Simulation summary

## B1 barium oxide
HSE06@PBE results
calculated E$_{g}$: 3.51 eV
experiment: band gap 4.2 eV (single crystal)

## tin monoxide (SnO) [No. 31], +1.2% biaxial strain in the (010) plane
optB86b-vdW results
calculated minimum direct energy gap: 2.046 eV
experiment: unstrained SnO (P4/nmm): smallest direct gap 2.5 eV

## C$_{2}$HfZr [No. 166]
PBEsol results
electronic DOS in a window of about ±0.2 eV centered on the Fermi energy: 0.146 states/eV per atom

## iron monoaluminide (FeAl) [No. 221], -2% biaxial strain in the (001) plane
CHGNet 0.3.0 (machine-learned potential) results
average volume per atom: 11.7 Å^3/atom
experiment: unstrained FeAl (Pm-3m): volume 12.32 Å³/atom (diffraction)

## MnSSeZn [No. 160]
PET-OMat-S (machine-learned potential) results
single-crystal elastic constant C44: 22.65 GPa
Γ-point frequency of the computational cell's topmost phonon branch: 233.9 cm-1
Poisson's ratio (Hill): 0.337
longitudinal wave velocity of the polycrystalline aggregate: 4.426 km s⁻¹
v$_{t}$ (polycrystal): 2.194 km s⁻¹
Debye temperature from elastic constants: 277.8 K

## CrB-type nickel monoboride, +0.75% uniaxial strain along [001]
PET-MAD-S 1.6 (machine-learned potential) results
lowest q = 0 optical phonon frequency ν$_{opt}$ (minus sign if imaginary): 186.1 cm-1

## C$_{5}$Si$_{4}$V [No. 156]
PBEsol results
average volume per atom: 10.5 Å^3/atom

## GeO$_{8}$Sn$_{3}$ [No. 71]
WC results
remark: doubtful: the gap is so narrow that the bands may be inverted
directionally averaged hole effective mass (harmonic mean): 1.436 m₀

## pyrite-type iridium oxide
vdW-DF-C09 results
average volume per atom: 9.6 Å^3/atom
experiment: IrO2 (P42/mnm): volume 10.68 Å³/atom (diffraction)

## MgSe$_{2}$Zn [No. 166]
PET-OMat-S (machine-learned potential) results
heat of formation: -0.80 eV atom⁻¹

## GeO$_{6}$Si$_{2}$ [No. 21], -1% biaxial strain in the (010) plane
r²SCAN results
remark: doubtful
directionally averaged hole effective mass (harmonic mean): 2.861 m₀

## IrRu$_{6}$ [No. 164]
r²SCAN results
electronic DOS in a window of about ±0.4 eV centered on the Fermi energy: 0.816 states/eV per atom

## Co$_{2}$Ni$_{3}$Pd$_{2}$Pt [No. 25]
EAM (force field) results
remark: without LO-TO splitting
top zone-centre optical mode: 270 cm-1

## MgSiO3 [R32]
PBEsol+D3 results
remark: doubtful
directionally averaged hole effective mass (harmonic mean): 2.671 m₀

## Co$_{3}$Cu$_{3}$Sn$_{2}$ [No. 160]
LDA results
electronic DOS in a window of about ±0.2 eV centered on the Fermi energy: 0.877 states/eV per atom
spin polarization near the Fermi level: -44.00 %
maximum local spin moment: 1.252 μB

## Ca$_{6}$GeO$_{2}$Sn [No. 123], +2.4% biaxial strain in the (001) plane, other dimensions held
SevenNet-l3i5 (machine-learned potential) results
energy relative to the unstrained structure: 10.16 meV per atom
mean in-plane stress σ$_{∥}$ (positive = tensile): 2.913 GPa

## Ag$_{2}$AlLi [No. 123], +0.5% biaxial strain in the (001) plane
PBE results
a-axis length: 3.230 Å
c-axis length: 6.172 Å
crystallographic density D$_{x}$: 6.438 g/cm^3
average nearest-neighbour interatomic distance: 2.753 Å
shortest bond length from Li to its first coordination sphere: 2.749 Å
distance from lithium to the furthest atom in its first coordination sphere: 2.749 Å

## GeHfO$_{8}$Si$_{2}$ [No. 71], on the lattice of HfSnSi2O8
HSE03 results
calculated minimum direct energy gap: 3.468 eV

## Mg$_{2}$Th [No. 227]
PBEsol results
average volume per atom: 25.2 Å^3/atom
experiment: volume 26.23 Å³/atom (diffraction)

## alpha-cesium lead iodide [No. 221], at 1 GPa
LDA results
calculated minimum direct energy gap: 1.009 eV

## NbP$_{2}$Ta [No. 174]
PET-OMat-S (machine-learned potential) results
heat of formation: -0.39 eV atom⁻¹

## Ce2Al2GeSi [Imm2], -1% uniaxial strain along [001]
PBE results
distance from aluminum to the furthest atom in its first coordination sphere: 2.464 Å
⟨ε$_{⊥}$⟩: 0.328 %

## BaMn$_{2}$Sb$_{2}$ [No. 139], -2.4% uniaxial strain along [110]
PBEsol results
remark: not the ground state
average volume per atom: 24.6 Å^3/atom

## lead titanate (PbTiO$_{3}$) [No. 160]
PBE results
calculated minimum direct energy gap: 2.269 eV

## Au$_{3}$S$_{2}$TaTe$_{2}$ [No. 35]
LDA results
remark: doubtful
orientationally averaged electronic relative permittivity ε$_{r}$,∞: 9.548
static refractive index n(0) averaged over directions: 3.090

## Si$_{2}$Th$_{3}$ [No. 127], -1% biaxial strain in the (100) plane
r²SCAN results
lowest q = 0 optical phonon frequency ν$_{opt}$ (minus sign if imaginary): 66.09 cm-1

## Al$_{2}$AsP [No. 160], at 2 GPa
PBE results
average volume per atom: 21.6 Å^3/atom

## InPS4 [I-4]
PBE results
Voigt–Reuss–Hill shear modulus: 10.83 GPa
Young's modulus (Voigt–Reuss–Hill average): 26.59 GPa
single-crystal elastic constant C11: 29.71 GPa
single-crystal elastic constant C12: 2.18 GPa
single-crystal elastic constant C13: 14.63 GPa
experiment: C11 43.8 GPa (Brillouin scattering), C12 9.02 GPa (Brillouin scattering), C13 26.6 GPa (Brillouin scattering)

## CaO$_{2}$Zn [No. 141]
LDA results
conduction-band effective mass: 0.34 m₀

## NaFe6Ag4 [Fddd]
PBE results
a-axis length: 7.668 Å
cell length b: 9.839 Å
c-axis length: 20.15 Å

## CaMg$_{2}$Sb$_{2}$ [No. 164], +1.2% uniaxial strain along [1-100]
PBEsol results
calculated E$_{g}$: 0.62 eV

## Ni$_{5}$Pd$_{3}$Si$_{8}$ [No. 6], +3% biaxial strain in the (010) plane
PW91 results
electronic DOS in a window of about ±0.4 eV centered on the Fermi energy: 0.318 states/eV per atom